According to r2SCAN meta-GGA, MgBa4SbO8 (Cmmm) has a Sb quadrupolar coupling constant C_Q (absolute value) of 16.8 MHz and a highest pure quadrupole resonance frequency of antimony of 4.93 MHz.
According to r2SCAN meta-GGA, Ir-193 Mossbauer data on Ir3NiCa2 (R-3m) has an Ir quadrupole splitting of -3.05 mm/s, an electric field gradient (EFG) V_zz at iridium nuclei of -18.7 ×10²¹ V/m² and an Ir quadrupolar asymmetry parameter η_Q of 0.60.
According to r2SCAN meta-GGA, Ca2TaIr4Ge3 (P-4m2) has a Ta quadrupolar coupling constant C_Q (absolute value) of 95.5 MHz and a highest pure quadrupole resonance frequency of tantalum of 20.5 MHz.
At the r2SCAN+SOC level, PtNa2O3 (Fddd) shows an intrinsic carrier concentration n_i at T = 900 K of 5.8e+15 per cm³.
At the r2SCAN+SOC level, electrons in Sn3As2Te2S4 (R-3m) (remark: The undoped crystal's own electrons and holes change the coefficient by 10 μV/K or more up to 10¹⁸ per cm³ at 300 K, up to 10¹⁹ at 600 K and up to 10²⁰ at 900 K, and the second set's often at heavier doping and lower temperature too. Those values, of which some even have their sign reversed, hang on the gap, and on giving electrons and holes the same relaxation time. r2SCAN usually makes a gap too narrow. HSE06 gives these bands a gap of 0.18 eV) shows a thermopower at 600 K for a doping level of 1e+19 cm⁻³ of -4 uV/K.
At the r2SCAN+SOC level, hole carriers in CuHf2Ge4 (Cmcm) (remark: The undoped crystal's own electrons and holes change the coefficient by 10 μV/K or more up to 10²¹ per cm³ at 300 K, up to 10²¹ at 600 K and up to 10²¹ at 900 K, and the second set's often at heavier doping and lower temperature too. Those values hang on the overlap, and on giving electrons and holes the same relaxation time) shows a thermopower at 600 K for a doping level of 1e+18 cm⁻³ of 9 uV/K, a thermopower at 600 K for a doping level of 1e+19 cm⁻³ of 9 uV/K, a thermopower at 600 K for a doping level of 1e+20 cm⁻³ of 9 uV/K and a thermopower at 600 K for a doping level of 1e+21 cm⁻³ of 5 uV/K.
At the r2SCAN+rVV10 level, the 197Au Mössbauer spectrum of AuTeO4 (Cmmm) shows an Au quadrupole splitting of -0.90 mm/s, an electric field gradient (EFG) V_zz at gold nuclei of -8.21 ×10²¹ V/m² and an Au quadrupolar asymmetry parameter η_Q of 0.47.
At the G0W0@PBE level, CuSCN (Pbca) (r2SCAN-optimized structure) shows a calculated direct gap E_g^dir of 3.99 eV. When CuSCN (rhombohedral beta-CuSCN, R3m) is measured, the smallest direct gap is 3.84 eV (film, UV-vis absorption).
According to r2SCAN+SOC, 6-MnP4 (P-1) (remark: The undoped crystal's own electrons and holes change the coefficient by 10 μV/K or more up to 10¹⁸ per cm³ at 600 K and up to 10¹⁹ at 900 K, and the second set's often at heavier doping and lower temperature too. Those values hang on the gap, and on giving electrons and holes the same relaxation time. r2SCAN usually makes a gap too narrow) has a thermopower S at 300 K (undoped, direction of third-highest electrical conductivity) of -311 uV/K and a thermopower S at 600 K (undoped, direction of third-highest electrical conductivity) of -363 uV/K.
At the r2SCAN+rVV10 with HSE06 band edges level, Nb(Te) in Te2O3F2 (P-1) (2i site, fractional coordinates 0.12, 0.4, 0.22, growth regime where this defect forms most readily) shows a formation energy (charge +1, Fermi level at VBM) of -1.19 eV and a formation energy (charge -1, Fermi level at VBM) of 5.10 eV.
According to r2SCAN+rVV10, BaHgSnS4 (Ama2) has an electric field gradient (EFG) V_zz at mercury nuclei of -29.5 ×10²¹ V/m² and a Hg quadrupolar asymmetry parameter η_Q of 0.76.
According to r2SCAN with HSE06 band edges, W(Ta) in Ta2Sr4O9 (P6_3/m) (optimal growth conditions for forming the defect) has a formation energy (charge +1, Fermi level at VBM) of -3.23 eV, a formation energy (charge 0, Fermi level at VBM) of 1.02 eV, a formation energy (charge -1, Fermi level at VBM) of 5.82 eV and a formation energy (charge -2, Fermi level at VBM) of 11.06 eV.
At the r2SCAN+rVV10 level, a neutral Si vacancy in stannite Cu2HgSiTe4 (I-42m) (Si-rich) (remark: ends as Cu on Si's site, 4.2 Å from a vacancy of Cu) shows a change in net magnetisation of 0.0 Bohr magnetons.
At the r2SCAN meta-GGA level, a-Al0.8Lu0.2O1.5/Si (remark: a learned potential made the glass; this method failed its lab check) shows a density ρ of the insulating film of 4.456 g/cm3 and an insulator's high-frequency relative permittivity ε_∞ of 2.887.
According to r2SCAN meta-GGA, V3AsTe3 (P6_3/m) has a paramagnetic Curie temperature θ_p of -8.4 K.
At the r2SCAN meta-GGA level, CdIrCa2N (P4/mmm) shows a visible light transmittance of a 10 nm film of 36 %.
At the r2SCAN+SOC level, Pd6CrTi (P4/mmm) shows a chromium orbital moment m_orb for S ∥ c of -0.011 Bohr magnetons and an orbital moment of Cr for a-axis magnetisation of -0.005 Bohr magnetons.
At the r2SCAN+rVV10 level, OsCs2BrCl5 (I4mm) shows a mean net atomic charge of Cs from Bader analysis of 0.87 e, a mean net atomic charge of Os from Bader analysis of 1.46 e, a mean net atomic charge of Br from Bader analysis of -0.47 e and a mean net atomic charge of Cl from Bader analysis of -0.54 e.
At the r2SCAN+U level, MnMgP2O7 (C2) (at 300 kelvin) shows a median group velocity of heat-carrying phonons of 2.3 km/s.
At the r2SCAN meta-GGA level, pyrochlore Tc2Nd2O7 shows a paramagnetic Curie temperature θ_p with 4f moments omitted of -273 K.
At the HSE06+SOC level, electrons in the conduction band of Sc2Ca2Si2O (I4/mmm) shows a thermopower at 600 K for a doping level of 1e+18 cm⁻³ of 5 uV/K, a thermopower at 600 K for a doping level of 1e+19 cm⁻³ of 2 uV/K, a thermopower at 600 K for a doping level of 1e+20 cm⁻³ of -24 uV/K and a thermopower at 600 K for a doping level of 1e+21 cm⁻³ of -37 uV/K.
According to HSE06+SOC, electrons in the conduction band of Al2Ca3Ge2 (Immm) has a peak τ-scaled power factor σS²/τ at 900 K of 0.16 ×10¹⁰ W/(m K² s).
At the r2SCAN with HSE06 band edges level, Cl(O) in alpha-PbO2-type SnO2 (Pbcn) (optimal growth conditions for forming the defect) (remark: further charges may be stable) shows a midgap formation energy of 0.89 eV.
At the r2SCAN+U+rVV10 level, K2Hg2NiBr8 (C2/m) shows a density-of-states mass of conduction electrons of 4.0 mₑ, a CB effective density of states at 300 K of 2e+20 per cm³, an E(next same-spin CB) − E(lowest CB) of 0.16 eV, a m_h of 2.8 mₑ, a hole density-of-states effective mass of 5.6 mₑ and a valence band effective density of states N_v at 300 K of 3.4e+20 per cm³.
At the r2SCAN meta-GGA level, Ir2NiFe (I4/mmm) shows an electric field gradient (EFG) V_zz at iridium nuclei of 10.8 ×10²¹ V/m², an Ir quadrupolar asymmetry parameter η_Q of 0.22, an Ir quadrupolar coupling constant C_Q (absolute value) of 213 MHz and a highest pure quadrupole resonance frequency of iridium of 107 MHz.
At the r2SCAN+rVV10 level, a-Sb10Se90 shows a mean coordination number of 2.110 and an energy of formation ΔE_f of 0.023 eV/atom.
At the r2SCAN+SOC level, holes in Bi4GeTe6S (P-3m1) (remark: The undoped crystal's own electrons and holes change the coefficient by 10 μV/K or more up to 10¹⁹ per cm³ at 300 K, up to 10²⁰ at 600 K and up to 10²⁰ at 900 K, and the second set's often at heavier doping and lower temperature too. Those values, of which some even have their sign reversed, hang on the gap, and on giving electrons and holes the same relaxation time. r2SCAN can close a real gap. HSE06 gives these bands a gap of 0.06 eV) shows a thermopower at 300 K for a doping level of 1e+18 cm⁻³ of 11 uV/K and a thermopower at 300 K for a doping level of 1e+21 cm⁻³ of 0 uV/K.
At the r2SCAN+rVV10 level, Au4KRbAs2 (I-4) shows an electric field gradient (EFG) V_zz at gold nuclei of -41.1 ×10²¹ V/m², an Au quadrupolar asymmetry parameter η_Q of 0.81, an Au quadrupolar coupling constant C_Q (absolute value) of 544 MHz and a highest pure quadrupole resonance frequency of gold of 300 MHz.
According to r2SCAN with HSE06 band edges, Ti(Sn) in Sn2TiO4 (P4_2/mbc) (optimal growth conditions for forming the defect) (remark: further charges may be stable) has a formation energy (charge +2, Fermi level at VBM) of -0.13 eV.
According to r2SCAN+rVV10 shifted to the HSE06 gap, AuCuCs2Cl6 (I4/mmm) has an α_direct at λ = 589 nm of 35 per μm.
At the r2SCAN+SOC level, Co3Y4C5 (C2/m) shows a magneto-crystalline anisotropy energy density K_MCA of 0.13 MJ/m³ and an anisotropy energy E_ani of 0.15 meV per magnetic atom.
At the HSE06+SOC level, holes in C2H9NO6P2 (P-1) shows a peak τ-scaled power factor σS²/τ at 600 K of 16 ×10¹⁰ W/(m K² s) and a peak τ-scaled power factor σS²/τ at 900 K of 18 ×10¹⁰ W/(m K² s).